formula; space group; case; observed; theory; remark; result
InGaSb2; P4/mmm; +2% uniaxial strain along [110]; -; LDA (VWN); -; "near-Fermi-level density of states (DOS, window half-width ≈ 0.2 eV) 0.602 states/eV per atom; mean Fermi velocity ⟨v_F⟩ 8.500 10⁵ m/s"
intermetallic Mg4Pt3Hg; P4/mmm; -; -; HSE06; -; near-Fermi-level density of states (DOS, window half-width ≈ 0.2 eV) 0.203 states/eV per atom
intermetallic Sr4CaZn; P4/mmm; (001)-plane biaxial strain: -3.6%; -; HSE06; -; "near-Fermi-level density of states (DOS, window half-width ≈ 0.2 eV) 0.950 states/eV per atom; elastic strain energy 10.65 meV atom⁻¹; avg. in-plane stress (+ = tension) -1.059 GPa"
cobalt nitride Co3N; P6322; (10-10)-plane biaxial strain: -1.6%; -; PBEsol; -; "near-Fermi-level density of states (DOS, window half-width ≈ 0.2 eV) 1.200 states/eV per atom; spin polarisation in the vicinity of the Fermi level -40.26 %; largest atomic spin magnetic moment 0.824 μ_B; elastic strain energy 5.689 meV atom⁻¹; avg. in-plane stress (+ = tension) -6.202 GPa"
intermetallic FeAl; Pm-3m; biaxially strained by +1.6% in the (111) plane, cell otherwise fixed; unstrained FeAl (Pm-3m): ordered moment 0 μB (for Fe); r2SCAN; doubtful: the cell's symmetry or starting geometry may have kept it from a lower structure; "near-Fermi-level density of states (DOS, window half-width ≈ 0.2 eV) 0.807 states/eV per atom; mean Fermi velocity ⟨v_F⟩ 4.073 10⁵ m/s; spin polarisation in the vicinity of the Fermi level -64.76 %; largest atomic spin magnetic moment 2.326 μ_B; elastic strain energy -16.62 meV atom⁻¹; avg. in-plane stress (+ = tension) -1.795 GPa"
D022 TaAl3; -; -; -; r2SCAN; -; "near-Fermi-level density of states (DOS, window half-width ≈ 0.2 eV) 0.150 states/eV per atom; mean Fermi velocity ⟨v_F⟩ 3.379 10⁵ m/s; modulus of rigidity (Hill average) 115.6 GPa; Hill Young's modulus E_H 273.5 GPa; C11 270.7 GPa; C12 104.0 GPa"
Sn2GeSiN4; I-42m; -; -; SCAN; -; near-Fermi-level density of states (DOS, window half-width ≈ 0.2 eV) 0.321 states/eV per atom
MgHf3Ir2NiIn2; Amm2; -; -; LDA; -; near-Fermi-level density of states (DOS, window half-width ≈ 0.2 eV) 0.576 states/eV per atom